With DFT-r2SCAN, we obtain for PdSb2 [Pa-3, #205] a resistivity at 300 K of 35.0 μΩ cm. Experiment gives it a resistivity of 75.9 μΩ cm (pyrite-type cubic, single crystal, 300 K, four-probe resistivity).

With r²SCAN+U, we obtain for Sr2BiFeO6 [P2_1/c, #14] (at 300 K) a frequency below which heat is carried in 100 nm grains (50%) of 64 cm-1 and a frequency below which heat is carried in 100 nm grains (90%) of 276 cm-1.

Calculations on Lu3CuO6 [P-1, #2] (at 300 K) with DFT-r2SCAN yield a median free path (heat carriers) of 82 nm, a median speed (heat carriers) of 2.7 km/s and a median lifetime (heat carriers) of 31 ps.

With r²SCAN+U and HSE06, we obtain for MnVF5·2H2O [Imma, #74] a static dielectric constant of 6.4.

Calculations on LaIn2 [Imma, #74] with DFT-r2SCAN yield a mean on site force constant (La) of 72 N/m and a mean on site force constant (In) of 73 N/m.

With r²SCAN+U, we obtain for Ni2FeO2(BO3) [Pbam] (remark: without LO-TO splitting) a highest zone-center phonon of 1328 cm-1.

Calculations on Ni2SiO4 [Pnma] with r²SCAN+U and HSE06 yield a strongest infrared line of 953 cm-1, a strongest infrared line's intensity of 756 km/mol, a total infrared intensity of 3996 km/mol and a highest polar longitudinal frequency of 1047 cm-1.

With DFT-r2SCAN, we obtain for ThAgPO [P4/nmm, #129] (at 300 K) (remark: These force constants put the top of the spectrum at 499 cm⁻¹, where frozen waves give 563, so the fit is doubtful) a lattice thermal conductivity of 5.8 W/(m K), an isotopically pure lattice thermal conductivity of 5.9 W/(m K), a lattice thermal conductivity in 100 nm grains of 4.5 W/(m K), a lattice thermal diffusivity of 2.7 mm²/s, an isochoric heat capacity of 2.14 MJ/(m³ K) and a heat capacity weighted anharmonic linewidth percent of frequency of 2.2.

With DFT-r2SCAN, we obtain for Gd(SO4)(OH) [P2_1/c, #14] (at 300 K) a lattice thermal conductivity (a) of 2.8 W/(m K), a lattice thermal conductivity (b) of 2.0 W/(m K) and a lattice thermal conductivity (c) of 2.2 W/(m K).

Calculations on Ag2CuPS4 [I-4, #82] with r²SCAN + SOC yield a undoped conductivity over relaxation time (a, 900 K) of 0.0012 ×10¹⁸ per Ω m s and a undoped conductivity over relaxation time (c, 900 K) of 0.00094 ×10¹⁸ per Ω m s.

Calculations on Ba4Nb2TeO12 [R3m] with DFT-r2SCAN (remark: signs depend on the cell's orientation) yield a piezoelectric stress coefficient (e15) of -1.17 C/m², a piezoelectric stress coefficient (e22) of -1.01 C/m², a piezoelectric stress coefficient (e31) of -0.53 C/m² and a piezoelectric stress coefficient (e33) of -0.80 C/m².

With DFT-r2SCAN, we obtain for hexagonal Y(OH)3 a rms displacement at 298 K (Y, c) of 0.065 Å, a rms displacement at 298 K (Y, perpendicular to c) of 0.082 Å, a rms displacement at 298 K (O, c) of 0.098 Å, a rms displacement at 298 K (O, perpendicular to c) of 0.094 Å, a rms displacement at 298 K (H, c) of 0.233 Å and a rms displacement at 298 K (H, perpendicular to c) of 0.156 Å.

Calculations on Ca3Ga4O9 [Cmm2] with DFT-r2SCAN yield an elastic constant (C11) of 191 GPa, an elastic constant (C12) of 77.3 GPa, an elastic constant (C13) of 61.7 GPa, an elastic constant (C22) of 163 GPa, an elastic constant (C23) of 60.3 GPa and an elastic constant (C33) of 184 GPa.

Calculations on AgMg2InS4 [Cm] with DFT-r2SCAN yield a strongest infrared line of 283 cm-1, a strongest infrared line's intensity of 431 km/mol, a total infrared intensity of 2565 km/mol and a highest polar longitudinal frequency of 407 cm-1.

With DFT-r2SCAN, we obtain for PrNiGe3 [Cmmm] a resistivity at 300 K of 32.0 μΩ cm.

With DFT-r2SCAN, we obtain for AgSn4(PO4)6 [P-1] a rms displacement at 298 K (P, a) of 0.072 Å, a rms displacement at 298 K (P, b) of 0.071 Å, a rms displacement at 298 K (P, c) of 0.076 Å, a rms displacement at 298 K (O, a) of 0.107 Å, a rms displacement at 298 K (O, b) of 0.108 Å and a rms displacement at 298 K (O, c) of 0.109 Å.